Calculated properties

| Compound | Symmetry | System | experiment | Theory | Remark | Result |
|---|---|---|---|---|---|---|
| Ga6P2AsSb3 | P3m1 | +1.2% uniaxial strain along [0001] | - | GAM | - | E(ε) − E(0) 1.247 meV atom⁻¹; uniaxial normal stress (compression negative) 1.266 GPa |
| Mg$_3$AlGaSe$_6$ | R3m, #160 | uniaxially strained by +3% along [1$\bar{1}$00] | - | r²SCAN+D3(BJ) | - | cell length a 4.055 Å; lattice constant c 57.55 Å; density ρ 3.996 g/cm3; mean NN distance 2.509 Å; smallest first-neighbour distance of aluminum 2.605 Å; distance from aluminum to the furthest atom in its first coordination sphere 2.771 Å |
| Sc$_2$Se$_3$ (scandium(III) selenide) | P$\bar{3}$m1, #164 | - | - | PET-MAD-S 1.6+D3(BJ) (machine-learned potential) | - | G$_{Hill}$ 19.97 GPa; Young's modulus (Voigt–Reuss–Hill average) 50.86 GPa; elastic constant C$_{11}$ 102.8 GPa; elastic constant C$_{12}$ 24.13 GPa; elastic constant C$_{13}$ 16.16 GPa; elastic constant C$_{33}$ 45.94 GPa |
| TiAg$_2$In | P4mm, #99 | - | - | HSE06 hybrid DFT | - | frequency of the lowest Γ-point optical mode (negative values denote imaginary frequencies) 77.90 1/cm |
| BaAl$_2$O$_4$ (barium monoaluminate) | P6$_3$22, #182 | uniaxially strained by +1.5% along [1$\bar{1}$00] | unstrained BaAl2O4 (P6322): volume 14.82 Å³/atom (diffraction) | r²SCAN+rVV10 | - | average volume per atom 14.8 Å³ per atom |
| ZrGe$_2$ (zirconium digermanide) | Cmcm, #63 | - | - | LAK | doubtful: it includes the strain energy of another functional's geometry | formation energy per atom -0.50 eV atom⁻¹ |
| Na$_2$TeO$_4$ (disodium tellurate) | I$\bar{4}$2m, #121 | - | - | AM05 | - | average high-frequency dielectric constant 2.309; mean long-wavelength refractive index 1.520; optical birefringence (extraordinary minus ordinary) 0.014 |
| Fr$_2$AgBiBr$_2$Cl$_4$ | I4/mmm, #139 | - | - | r²SCAN+D3(BJ)-ATM | - | ε(0) 10.7 |